tetragonal barium peroxide, -4.5% biaxial strain in the (110) plane, other dimensions held | GLLB-SC | calculated band gap 5.2 eV
ScSb2Se2S2Br (space group C2/m) | rVV10 | calculated band gap 1.2 eV
In3BP3Sb (space group Amm2) | hybrid DFT (HSE06) | calculated band gap 1.0 eV
MoRuIrO6 (space group P3m1), +0.5% biaxial strain in the (0001) plane | hybrid DFT (HSE06) | calculated band gap 0.0 eV
YWN3 (space group R3c), -3% uniaxial strain along [11-20], other dimensions held | DD-PBE0+SOC | calculated band gap 2.0 eV
InCu2Sn4 (space group R-3m), +2% biaxial strain in the (11-20) plane, other dimensions held | HSE12 | calculated band gap 0.0 eV
BaMgAl3 (space group I-4m2), +2% uniaxial strain along [100], other dimensions held | DFT (PBEsol) | calculated band gap 0.0 eV
FeCo2In4 (space group I4/mmm) | HISS | calculated band gap 0.0 eV
NaHSe (space group C2), on the lattice of NaHS | HSEsol | calculated band gap 3.5 eV
Pt4Pd3Si (space group I4/mmm), +1.12% shear strain between [110] and [001] | DFT (PBEsol) | calculated band gap 0.0 eV
BiSBr (space group P3m1) | DFT (LDA) | calculated band gap 1.5 eV; vs measured: BiSBr (Pnma): band gap = 1.95 eV (experimental value quoted from Springer Materials)
NbNi3 (space group Pmmn), +1.6% biaxial strain in the (010) plane | hybrid DFT (HSE06) | calculated band gap 0.0 eV